First-principles data

| compound | symmetry | system | functional | result | experiment |
|---|---|---|---|---|---|
| LaPt3Al2 | P6/mmm | - | r2SCAN | cell length a 5.638 Å; lattice parameter c 3.955 Å; crystallographic density Dx 11.87 g/cm3; mean NN distance 2.677 Å; average bond length from Pt to its 8 closest atoms 2.690 Å | - |
| TaNb2Al | P4/mmm | - | r2SCAN | cell length a 3.395 Å; lattice parameter c 6.046 Å; crystallographic density Dx 9.384 g/cm3; mean NN distance 2.828 Å | - |
| Si2CN4 | Aea2 | +1.2% axial strain in the [100] direction | HSE06 | cell length a 5.551 Å; unit-cell parameter b 13.85 Å; lattice parameter c 4.854 Å; crystallographic density Dx 2.211 g/cm3; mean NN distance 1.488 Å; minimum first-shell distance around N 1.198 Å | Si2CN4 (Aea2): a = 5.44, b = 13.58, c = 4.81 Å (powder, diffraction, on the paper's own axes) |
| Ti5MoCo4 | P4/mmm | +1.5% biaxial strain in the (110) plane | r2SCAN | cell length a 3.028 Å; lattice parameter c 14.87 Å; crystallographic density Dx 6.955 g/cm3; mean NN distance 2.561 Å; minimum first-shell distance around Co 2.516 Å; maximum distance from Co to its first-shell neighbors 3.166 Å | - |
| thortveitite-type Y2Si2O7 | - | (001)-plane biaxial strain: +2% | r2SCAN | cell length a 7.022 Å; unit-cell parameter b 9.171 Å; lattice parameter c 4.635 Å; crystallographic density Dx 3.941 g/cm3; mean NN distance 1.746 Å; minimum first-shell distance around Y 2.257 Å | Y2Si2O7 (C2/m): a = 6.9, b = 8.98, c = 4.72 Å (on the paper's own axes); unstrained Y2Si2O7 (keiviite, monoclinic, thortveitite group, C2/m): density = 4.05 g/cm³ |
| Al4N3P | Pm | +1.5% biaxial strain in the (001) plane | HSE06 | cell length a 5.365 Å; unit-cell parameter b 3.323 Å; lattice parameter c 5.692 Å; crystallographic density Dx 2.961 g/cm3; mean NN distance 1.955 Å; minimum first-shell distance around Al 1.859 Å | - |
| Sr5MgO6 | C2/m | (100)-plane biaxial strain: +1% | r2SCAN | cell length a 6.134 Å; unit-cell parameter b 10.80 Å; lattice parameter c 6.200 Å; crystallographic density Dx 4.796 g/cm3; mean NN distance 2.431 Å; minimum first-shell distance around Sr 2.501 Å | - |
| MgCd2ZnTe4 | I-4 | - | r2SCAN | cell length a 6.422 Å; lattice parameter c 12.84 Å; crystallographic density Dx 5.175 g/cm3; mean NN distance 2.721 Å | - |
| CsTlHgS2 | P2/c | - | r2SCAN | cell length a 7.557 Å; unit-cell parameter b 5.837 Å; lattice parameter c 8.170 Å; crystallographic density Dx 5.554 g/cm3; mean NN distance 2.688 Å; lattice parameter β (conventional cell) 92.91 deg | - |
| BaHfAs2O8 | C2/m | at 16 GPa | r2SCAN | cell length a 7.464 Å; unit-cell parameter b 5.459 Å; lattice parameter c 7.485 Å; crystallographic density Dx 6.552 g/cm3; mean NN distance 1.772 Å; maximum distance from O to its first-shell neighbors 1.680 Å | - |
| CsYZnSe3 | Cmcm | - | r2SCAN | cell length a 4.156 Å; unit-cell parameter b 16.06 Å; lattice parameter c 10.98 Å; crystallographic density Dx 4.748 g/cm3; mean NN distance 2.731 Å; average bond length from Zn to its 4 closest atoms 2.494 Å | a = 4.141, b = 15.815, c = 10.928 Å (153 K, diffraction, on the paper's own axes), density = 4.864 g/cm³ (orthorhombic, 153 K, calculated from lattice parameters, X-ray) |
| Sc2AsTe | P6_3/mmc | - | r2SCAN | cell length a 3.977 Å; lattice parameter c 13.35 Å; crystallographic density Dx 5.314 g/cm3; mean NN distance 2.775 Å | - |